DFT results

Compound & Symmetry & System & Method & Remark & Volume [Å3/atom] & expt. \\
\hline
ZrTiAs$_2$Se$_2$ & C2/m & - & r2SCAN & - & 19 & - \\
CrFe$_4$Rh & F$\bar{4}$3m & +1.5% biaxial strain in the (001) plane & LDA & doubtful & 11 & - \\
CuAuBi$_2$Te$_6$ & Cm & +2.4% uniaxial strain along [001] & CHGNet 0.3.0 (machine-learned potential) & doubtful: it relaxed to a cell whose proportions differ from the given one's by over 8% & 33 & - \\
Cu4Hg2SiGeS4Se4 & P1 & -2.4% biaxial strain in the (010) plane & HSE06 & - & 21 & - \\
Ti$_5$Co$_6$Cu & Immm & -1.5% uniaxial strain along [001] & PBEsol & - & 12 & - \\
MgErNi4 & F-43m & - & PET-OMat-S (machine-learned potential) & - & 14 & - \\
Ti$_2$Co$_3$Al & R$\bar{3}$m & - & SevenNet-l3i5 (machine-learned potential) & - & 13 & - \\
Ir$_2$AuCu$_{21}$ & P2/m & - & r2SCAN & - & 12 & - \\
Cs$_2$SiS$_3$ & C2/m & +1% uniaxial strain along [100] & r2SCAN & - & 34 & - \\
SrTaF$_7$ & P2$_1$/m & - & r2SCAN & - & 13 & - \\
Ge$_3$Sn$_2$SeTe$_4$ & Imm2 & +3% biaxial strain in the (001) plane & SevenNet-l3i5 (machine-learned potential) & - & 30 & - \\
In$_3$GaTe$_2$S$_2$ & F222 & at 4.5 GPa & WC & doubtful: the k-mesh, or the interpolation on it, may be too coarse & 24 & - \\
PdNi2Au2In & P3m1 & - & LDA & - & 15 & - \\
SnSi3O8 & C2 & - & PBEsol & - & 16 & - \\
V$_6$Cr$_5$Zn & Immm & - & r2SCAN & - & 12 & - \\
Mg$_4$SiGeO$_8$ & F$\bar{4}$3m & - & PBEsol & - & 10 & - \\
Ti3Ga4 & Immm & - & PBEsol & - & 15 & - \\
MgCdHg$_2$Te$_4$ & Pmm2 & - & PET-OMAD-S (machine-learned potential) & - & 34 & - \\
Mn4NiC2As & P-6m2 & - & r2SCAN+rVV10 & - & 11 & - \\
Ir5Pt3 & I-4m2 & - & PBEsol & - & 14 & - \\
Ba$_2$MnP$_2$O$_8$ & C2/m & - & HISS & - & 16 & Ba2MnP2O8 (P21/c): volume = 14.89 Å³/atom (diffraction) \\
Ca$_2$Fe$_2$N$_3$ & C2/m & -0.8% uniaxial strain along [010] & r2SCAN & - & 12 & - \\
Mn3B4 & Immm & - & MACE-MPA-0 (machine-learned potential) & - & 8 & volume = 8.24 Å³/atom (diffraction) \\
Na2Zn2GeSn & P-6m2 & - & BEEF-vdW & - & 23 & - \\
Ca$_2$PdAu$_3$In$_2$ & P3m1 & at 4 GPa & r2SCAN & - & 21 & - \\
MgLa$_3$O & Pm$\bar{3}$m & +1% uniaxial strain along [001] & MACE-MPA-0 (machine-learned potential) & - & 27 & - \\
Li2CuPS4 & Pc & - & r2SCAN & - & 19 & - \\
H3PO4 & Cm & at 1 GPa & rev-vdW-DF2 & - & 9 & H3PO4 (P212121) at ambient pressure: volume = 8.68 Å³/atom (295 K, diffraction) \\
titanium tritelluride & P2$_1$/m & - & rev-vdW-DF2 & - & 27 & - \\
V$_3$Pb & Cmcm & - & MS-PBEl & - & 16 & V3Pb (Pm-3n): volume = 15.04 Å³/atom (diffraction) \\
lanthanum fluoride selenide & P6$_3$/mmc & - & PET-OMat-S (machine-learned potential) & - & 21 & - \\
NbVO5 & P4/nmm & - & MS1 & - & 14 & - \\